Crystal & Symmetry & Method & Result & measured \\
\hline
CdI$_6$Sr$_2$ & P$\bar{3}$1m & r2SCAN+rVV10 & ΔE$_f$ -1.50 eV atom⁻¹ & - \\
CuAlCl4 & I-4 & r2SCAN+rVV10 & magnetic moment 0.00 μB per atom & - \\
AsGe & C2 & r2SCAN+D4 & ΔE$_f$ 0.06 eV atom⁻¹ & - \\
ClNa & Cmcm & r²SCAN & mean atomic volume 23.4 Å3/atom & ClNa (Fm-3m): volume = 22.42 Å³/atom (295 K, diffraction) \\